We ran PBE+D3(BJ) on Ge1 O8 Si3 [C2/m] (2 GPa) and found that its harmonic average of the effective mass of holes over crystal directions is 1.243 m_e.

We ran PBE on RbScH4 [I-4m2] and found that its ΔH_f is -0.12 eV/atom.

Experiment gives unstrained AgBr (Fm-3m) a volume of 24.04 Å³/atom (diffraction). When B1 silver bromide (under biaxial strain of +0.5% in the (111) plane) is calculated with PET-MAD-S 1.6+D3(BJ) (machine-learned potential), the cell volume per atom is 23.8 Å^3/atom.

Experimentally, unstrained Si2N2O (Cmc21) has a volume of 11.76 Å³/atom (diffraction). We ran PET-MAD-S 1.6+D3(BJ) (machine-learned potential) on Si2N2O [Cmc21] (+1% uniaxial strain along [100]) and found that its cell volume per atom is 11.8 Å^3/atom.